Compound	Space group	System	Method	Remark	Result	experiment
β-Ga2Se3	Cc	on the r2SCAN structure	HISS	-	computed smallest direct gap 2.49 eV	band gap = 1.98 eV (β, 300 K, electrical)
orthorhombic CuFe2S3	-	-	rVV10	in its own antiferromagnetic order	magnetization M 0.00 μB/atom	-
monoclinic Ga4SnSe7 (gallium tin selenide)	Pc	-	r²SCAN+rVV10	-	E_f -0.66 eV per atom	-
MnPS3	C2/m	-	HSE06	-	E_f -0.70 eV per atom	-
orthorhombic Ba2GdInTe5 (barium gadolinium indium telluride)	Cmc2_1	-	vdW-DF-cx	in its own antiferromagnetic order	magnetization M 0.00 μB/atom	-
TbVO4	I41/amd	-	BLYP	-	single-crystal elastic constant C33 282 GPa; single-crystal elastic constant C44 43.7 GPa; single-crystal elastic constant C66 18.7 GPa	C66 = 13.1 GPa
orthorhombic Cr2SiO4	Fddd	-	r²SCAN+D4	in its own antiferromagnetic order	magnetization M 0.00 μB/atom	-
CuCrO2	R-3m	-	vdW-DF3-opt2	-	E_f -1.58 eV per atom	formation enthalpy = -670.8 kJ/mol (delafossite 3R, powder, 298 K, third-law analysis of literature emf data with measured heat capacity)
rhombohedral Zn2GeO4	R-3	-	vdW-DF3-opt2	-	computed smallest direct gap 2.00 eV	band gap = 4.4 eV (powder, diffuse reflectance)
beta-Ga2O3	-	on the r2SCAN structure	G0W0@r²SCAN, plus r²SCAN's shift by spin-orbit coupling	-	computed smallest direct gap 4.94 eV	smallest direct gap = 4.9 eV (β, ARPES)
B1 AgF	-	-	HSE06+D3	-	cell parameter a 4.926 angstrom	a = 4.92 Å (cF8)
beta-pyrochlore CsOs2O6	-	-	BLYP	-	E_f -1.36 eV per atom	-
diamond (C)	-	-	r²SCANh	-	G_iso 562 GPa; aggregate Young's modulus 1200 GPa; aggregate Poisson's ratio 0.0674; single-crystal elastic constant C11 1137 GPa; single-crystal elastic constant C12 125 GPa; single-crystal elastic constant C13 125 GPa	shear modulus = 534.3 GPa (diamond, Brillouin scattering), Young's modulus = 1140 GPa (diamond, approximate), Poisson's ratio = 0.07 (diamond, indenter), C11 = 1076.4 GPa (cubic, 298 K), C12 = 125 GPa (diamond, 300 K)
1T-NiTe2	P-3m1	-	vdW-DF3-opt2	-	E_f -0.24 eV per atom	formation enthalpy = -0.304 eV/atom (298 K)
B2 RuGa	-	-	HSEsol	-	E_f -0.45 eV per atom	formation enthalpy = -0.3669 eV/atom (powder, high-temperature direct synthesis calorimetry)
erlichmanite (OsS2)	-	-	r²SCAN	-	cell parameter a 5.638 angstrom	a = 5.607 Å (pyrite)
CuAlTe2	I-42d	on the r2SCAN+rVV10 structure	CAM-B3LYP	-	computed smallest direct gap 4.79 eV	band gap = 2.06 eV (approximate)
hexagonal BiTeCl	P6_3mc	on the r2SCAN+rVV10 structure	G0W0@r²SCAN	-	computed E_gap 2.13 eV	band gap = 0.77 eV (an absorption edge that doping may raise slightly, at 5 K, by infrared transmission, on thin flakes)
claudetite I (As2O3)	-	-	PBE	-	E_f -1.19 eV per atom	formation enthalpy = -156.2 kcal/mol (claudetite, single crystal, 298 K)
hexagonal Hf-Sn compound Hf5Sn3	P6_3/mcm	-	LDA	-	cell volume per atom 20.7 Å3/atom	volume = 22.19 Å³/atom (diffraction)
Zr2Co	I4/mcm	-	vdW-DF3-opt2	-	cell volume per atom 17.9 Å3/atom	volume = 18.62 Å³/atom (diffraction)
1T-PtS2	-	-	HSE06+D3	-	E_f -0.42 eV per atom	formation enthalpy = -108.8 kJ/mol
perovskite TbScO3	-	-	PBEsol	-	E_f -3.64 eV per atom	-
monoclinic Li2In2GeS6	Cc	-	revPBE+D3	-	E_f -0.82 eV per atom	-
CaMn2O4	Pbcm	-	PBE0	-	cell parameter a 3.172 angstrom; b-axis length 9.988 angstrom; lattice parameter c 9.655 angstrom	a = 3.155, b = 9.988, c = 9.677 Å (293 K, diffraction, on the paper's own axes)
B2 RhGa	Pm-3m	-	PBE	-	E_f -0.66 eV per atom	formation enthalpy = -146 kJ/mol (give or take 0.024, by direct synthesis calorimetry)
rhombohedral Na2Mg(CO3)2	R-3	-	revPBE	-	E_f -1.76 eV per atom	-
monoclinic NaNiO2	-	-	r²SCAN+U	-	spin magnetic moment μS on the nickel atom 0.99 Bohr magnetons	ordered moment = 1 μB (monoclinic Jahn-Teller distorted layered structure, powder, for Ni, neutron diffraction)
scacchite (MnCl2)	R-3m	-	PBE+D3	D3 may have made this false	computed E_gap 2.06 eV	-
HfRh3	Pm-3m	-	SCAN	-	longitudinal acoustic velocity (vL) 5.61 km/s; shear-wave speed 3.12 km/s; Debye temperature 418 K	Debye temperature = 400 K (calorimetric, annealed 3 h at 1700 C)
monoclinic K2CuGa3Se6 (potassium copper gallium selenide)	C2/c	on the r2SCAN+rVV10 structure	HISS	-	computed smallest direct gap 2.85 eV	-
Cs2AgVS4	Fddd	-	B3LYP	-	cell parameter a 6.028 angstrom; b-axis length 14.610 angstrom; lattice parameter c 25.251 angstrom	a = 5.846, b = 13.943, c = 24.241 Å (on the paper's own axes)